Simulation summary

With GGA-PBE, we obtain for monoclinic Nb6C5 in No. 12 a formation energy of -0.7 eV per atom.
Calculations on TaMoSe3Te in No. 156 with SCAN (remark: doubtful: it includes the strain energy of another functional's geometry) yield a formation energy of -0.6 eV per atom.
With r2SCAN+D3(BJ), we obtain for body-centered tetragonal zinc oxide (remark: doubtful: it includes the strain energy of another functional's geometry) a ΔE relative to the WZ phase of 37.61 meV per atom.
Calculations on BaSrMn2O6 in P-6m2 (+2.4% uniaxial strain along [1-100]) with LDA+U (remark: not the ground state) yield a maximum site-projected spin moment of 3.002 μB.
Calculations on tungsten trioxide in No. 113 (+1.5% uniaxial strain along [110], other dimensions held) with MACE-MPA-0 (machine-learned potential) yield a strain energy per atom of 2.321 meV per atom and a uniaxial tensile stress (negative in compression) of 3.380 GPa.
With GGA-PBEsol, we obtain for PtCu2Al3 in No. 123 a formation energy of -0.5 eV per atom.
Calculations on Li2TiMoO6 in R-3 with DFT-LDA yield an atomic volume of 10 Å^3/atom.
Calculations on Ga3NPAs in P3m1 with GGA-PBE yield a DOS within ~0.2 eV of E_F of 0.095 states/eV per atom.
Calculations on In2GeSiO7 in No. 12 (C2/m order with 100% unlike pairs) with MACE-MPA-0 (machine-learned potential) yield a G_Hill of 50.65 GPa, an E_Hill of 134.2 GPa, a maximum phonon frequency at Γ (simulation cell) of 1005 cm^-1, an energy relative to the ordered Cm structure of -0.038 meV per atom, a Poisson's ratio (Hill) of 0.325 and a longitudinal wave speed c_L in a polycrystal of 6.148 km s⁻¹.
With PW91, we obtain for a nanosheet of vanadium diselenide (on the lattice of TaSe2) a maximum site-projected spin moment of 1.115 μB.
With GGA-PBE, we obtain for a nanosheet of molybdenum disulfide (+1% biaxial strain in its plane) a calculated minimum direct band gap of 1.578 eV.
Calculations on gallium antimonide with RPBE+D3 yield a bulk modulus K of 48 GPa. Experiment gives it a bulk modulus of 56.1 GPa (4-coordinated).
Calculations on MgGaInO4 in Imma with HSE06@PBE yield a calculated minimum direct band gap of 3.781 eV.
With r2SCAN meta-GGA, we obtain for A-neodymium oxide an atomic volume of 15 Å^3/atom. When Nd2O3 (P321) is measured, the volume is 15.35 Å³/atom (diffraction).
With GGA-PBE, we obtain for Li2BaSi4 in No. 46 a theoretical density of 2.688 g cm⁻³, an avg. NN distance r_NN of 2.620 Å, a lattice parameter along the a axis of 9.129 Å, a unit-cell parameter b of 17.11 Å, a cell parameter along the c axis of 8.337 Å and a mean first-shell distance at the Li site of 3.144 Å.
Calculations on Mg3S2Se in No. 119 with GGA-PBEsol yield a theoretical density of 2.525 g cm⁻³, an avg. NN distance r_NN of 2.472 Å, a lattice parameter along the a axis of 4.066 Å, a cell parameter along the c axis of 17.19 Å and a Mg-site bond length averaged over the 4 nearest neighbours of 2.488 Å.
With r2SCAN meta-GGA, we obtain for MnCuInAl in No. 99 a DOS within ~0.2 eV of E_F of 0.378 states/eV per atom, an average electron speed at the Fermi level of 5.801 10⁵ m/s, a spin polarisation in the vicinity of the Fermi level of -36.96 % and a maximum site-projected spin moment of 3.286 μB.
Calculations on TaVS2Se2 in No. 156 with vdW-DF2 (remark: doubtful: it includes the strain energy of another functional's geometry) yield a formation energy of -0.8 eV per atom.
Calculations on MoHfS4 in No. 187 with DFT-LDA yield a second-order elastic constant C33 of 64.69 GPa, a second-order elastic constant C44 of 11.12 GPa and a Poisson's ratio (Hill) of 0.294.
With r2SCAN meta-GGA, we obtain for Pt2V2O7 in Fd-3m a magnetic moment of 0.4 Bohr magnetons per atom.
With revPBE, we obtain for Sr3GeSe4 in No. 221 a m_e* of 0.17 m0.
With rev-vdW-DF2, we obtain for carbon in No. 166 (-2% biaxial strain in the (0001) plane) a strain energy per atom of 28.92 meV per atom and an average in-plane stress (tensile positive) of -26.80 GPa.
With GGA-PBE, we obtain for Cu3HgC in No. 221 a calculated electronic band gap of 0.0 eV.
With GGA-PBEsol, we obtain for Ti5C2N3 in I4/mmm (+1% biaxial strain in the (110) plane) a DOS within ~0.2 eV of E_F of 0.340 states/eV per atom, a strain energy per atom of 3.861 meV per atom and an average in-plane stress (tensile positive) of 6.472 GPa.
With DFT-LDA, we obtain for NaAg3Li4S4 in No. 215 an atomic volume of 17 Å^3/atom.
With revTPSS, we obtain for ordered PtGe0.5Si0.5 in No. 11 (remark: doubtful: it includes the strain energy of another functional's geometry) a formation energy of -0.6 eV per atom.
With r2SCAN meta-GGA, we obtain for SnZnSe2 in No. 166 a lattice parameter along the a axis of 4.002 Å, a cell parameter along the c axis of 19.77 Å, a theoretical density of 6.214 g cm⁻³ and an avg. NN distance r_NN of 2.778 Å.
With DFT-LDA, we obtain for cuprite cuprous oxide (+1.2% biaxial strain in the (001) plane) a m_e* of 0.96 m0. In experiments on unstrained Cu2O (cuprite, Pn-3m), the electron mass is 0.99 m_e.
Calculations on ordered ScIn0.5Ga0.5Se3 in No. 164 with SevenNet-l3i5 (machine-learned potential) yield a lowest ω_opt(Γ) (< 0 if imaginary) of -56.13 cm^-1.
Calculations on magnesium fluoride in No. 74 (started as C2/m) with PET-MAD-S 1.6+D3(BJ) (machine-learned potential) yield a total-energy difference E − E_Pa-3 of 141.8 meV per atom.
With MACE-MPA-0 (machine-learned potential), we obtain for Mg4GeSiO8 in F-43m (remark: without LO-TO splitting) a highest optical phonon frequency at Γ of 745 cm^-1.
Calculations on Cs2SnBr3I3 in No. 160 (+1% biaxial strain in the (11-20) plane) with r2SCAN meta-GGA yield a m_e* of 0.33 m0.